Simulation summary

Calculations on MgAl2TiO6 (No. 148) with hybrid DFT (HSE06) (remark: doubtful) yield an effective mass of electrons of 3.69 m_0. With PBEsol+SOC, we obtain for Hf2Zr2CN (No. 65) a D(E) averaged from about 0.2 eV below to about 0.2 eV above EF of 0.566 states/eV per atom. With DFT (LDA), we obtain for CsScS2 (No. 166) a formation energy of -1.90 eV per atom. When unstrained Mn2CoIn (F-43m) is measured, the saturation moment per atom is 0.475 μB (polycrystal, 5 K, SQUID). Calculations on Mn2CoIn (No. 216) (under biaxial strain of -1.5% in the (111) plane) with HISS (remark: not the ground state) yield a magnetic moment of 2.72 μ_B/atom.